Calculated properties

Formula, Symmetry, System, observed, Method, Remark, Result
cuprous azide, I41/a, using the r²SCAN-relaxed structure, band gap = 4.17 eV, LC-ωPBE, -, calculated least direct gap 6.94 eV
Sc3CrO6, R-3, -, -, r2SCAN, -, cohesive energy 6.77 eV per atom
BaI4O12Pd, P1, using the r²SCAN-relaxed structure, band gap = 1.97 eV (UV-vis diffuse reflectance), GLLB-SC, -, calculated band gap 3.5 eV
jamesonite FePb4S14Sb6, -, -, -, r2SCAN, -, isotropic shear modulus 14.2 GPa; isotropic Young's modulus 36.6 GPa; isotropic Poisson's ratio 0.290; elastic constant C11 44.1 GPa; elastic constant C12 17.8 GPa; elastic constant C13 27.1 GPa
perovskite gadolinium scandium oxide, -, -, -, PBE, in its own antiferromagnetic order, net moment 0.0 μB per atom
spinel-type potassium mercuricyanide, -, -, formation enthalpy = -32.2 kJ/mol, revTPSS, -, energy of formation 0.0 eV per atom
iron(III) oxychloride, Pmmn, -, band gap = 1.9 eV, optB88-vdW, -, calculated band gap 0.2 eV
calcite calcium carbonate, -, -, formation enthalpy = -1206.9 kJ/mol (calcite), vdW-DF3-opt2, -, energy of formation -2.4 eV per atom
Cr23C6, Fm-3m, -, a = 10.66 Å (face-centred cubic), PBE, -, lattice constant a 10.547 Å
B2 GdRh, -, -, "Debye temperature = 198 K (CsCl type, polycrystal, calorimetric, heat pulse calorimetry)", r2SCAN+D4, -, longitudinal speed of sound 3.83 km/s; transverse speed of sound 1.76 km/s; Debye temperature 217 K
lutetium lithium fluoride, I41/a, -, -, r2SCAN+D3, -, isotropic shear modulus 35.4 GPa; isotropic Young's modulus 94.5 GPa; isotropic Poisson's ratio 0.336; elastic constant C11 141 GPa; elastic constant C12 61.6 GPa; elastic constant C13 70.1 GPa
tetragonal dimolybdenum nitride, -, -, -, r2SCANh, -, spin moment of Mo 0.00 μB
C15 ZrV2, Fd-3m, -, -, BLYP, -, spin moment of V 0.00 μB
Heusler Pd2TiSn, Fm-3m, -, "a = 6.335 Å (cubic MnCu2Al-type full Heusler, 300 K, powder XRD)", SCAN, -, lattice constant a 6.394 Å
germanium, -, -, "C44 = 67.3 GPa (diamond structure, elastic wave velocity)", MS2, -, elastic constant C33 128 GPa; elastic constant C44 67.3 GPa; elastic constant C66 67.3 GPa
bcc caesium, -, -, "volume = 110.45 Å³/atom (5 K, diffraction)", PBE+D3, -, volume 110 Å³ per atom
α-manganese(II) molybdate, -, -, -, LDA, it relaxed far from the starting structure, spin moment of Mn 3.43 μB
α-strontium metatantalate, -, -, volume = 13.12 Å³/atom (diffraction), HSE06, -, volume 13 Å³ per atom
barium zinc tungstate, Fm-3m, -, -, r2SCAN+D3, -, energy of formation -2.7 eV per atom
iridium, -, -, -, B3LYP, -, elastic constant C33 583 GPa
Ruddlesden-Popper Ba3S7Zr2, P42/mnm, -, "volume = 26.32 Å³/atom (153 K, diffraction)", LAK, -, volume 28 Å³ per atom
barium titanium germanate, Cmm2, -, -, HSEsol, -, calculated band gap 5.6 eV
hexagonal Mn5Si3, P63/mcm, -, -, BEEF-vdW, -, net moment 1.5 μB per atom
layered caesium antimony iodide, -, -, -, r2SCAN, -, energy of formation -1.0 eV per atom
B1 lithium bromide, -, -, band gap = 7.6 eV, vdW-DF-cx, -, calculated least direct gap 5.05 eV
mullite-type Bi2Ga4O9, -, -, -, r2SCAN, -, energy of formation -1.8 eV per atom
rock salt lanthanum mononitride, -, -, formation enthalpy = -303 kJ/mol (298 K), r2SCAN, -, energy of formation -1.5 eV per atom
Nd2Zr2O7, Fd-3m, -, -, BEEF-vdW, without LO-TO splitting, top optical phonon 724 cm⁻¹
KCN, Pmmn, -, "KCN (cubic, Fm-3m): bulk modulus = 14.3 GPa (single crystal, 298 K, derived from single-crystal elastic constants)", "PBE, Reuss's bound, as under hydrostatic pressure", -, bulk modulus 15 GPa
hafnium germanate, I41/a, -, "a = 4.862 Å (scheelite, X-ray diffraction)", B3LYP, -, lattice constant a 4.888 Å; lattice constant c 10.633 Å
D024 Ni3Ti, -, -, -, r2SCAN, -, cohesive energy 5.13 eV per atom
kesterite-type copper zinc tin sulphide, -, -, a = 5.435 Å (tetragonal), vdW-DF-cx, -, lattice constant a 5.399 Å; lattice constant c 10.799 Å